{"compound": "BaAu₂O₄", "space_group": "I4₁/a, no. 88", "method": "rev-vdW-DF2", "volume [Å³ per atom]": 15.4, "experimental value": "volume 15.14 Å³/atom (diffraction)"}
{"compound": "Ag₃PO₄ (silver orthophosphate)", "space_group": "I4̄2m, no. 121", "method": "SCAN+rVV10", "volume [Å³ per atom]": 14.0, "experimental value": "Ag3PO4 (P-43n): volume 13.68 Å³/atom (diffraction)"}
{"compound": "BaSrAg₂PAs", "space_group": "Imm2, no. 44", "method": "HISS", "volume [Å³ per atom]": 25.6}
{"compound": "LaYCN₂O₂", "space_group": "P3m1, no. 156", "method": "HSE06", "volume [Å³ per atom]": 15.2}
{"compound": "InBNP", "space_group": "P3m1, no. 156", "system": "P = 10 GPa", "method": "PBEsol", "volume [Å³ per atom]": 12.8}
{"compound": "SrPbV₂O₈", "space_group": "P3̄, no. 147", "method": "PBEsol", "volume [Å³ per atom]": 16.0}
{"compound": "Fe₄Ga₃", "space_group": "I4/mmm, no. 139", "method": "r2SCAN+rVV10", "volume [Å³ per atom]": 12.8}
{"compound": "D022 Pd₃In", "system": "+2% (110) biaxial strain", "method": "r2SCAN", "volume [Å³ per atom]": 16.3}